Compound & Space group & expt. & Theory & Remark & Result \\
\hline
orthorhombic praseodymium scandate & - & PrScO3 (Pnma): refractive index 2.2 (film, ellipsometry at 400 nm) & r2SCAN+D3 & of the electrons alone, at long wavelengths & optical index n 2.14; birefringence magnitude 0.0531 \\
rock-salt CaS & Fm-3m & zone-centre TO phonon 229 cm⁻¹ & r2SCAN+rVV10 & - & zone-center transverse-optic mode frequency ω$_{TO}$ 235 cm-1 \\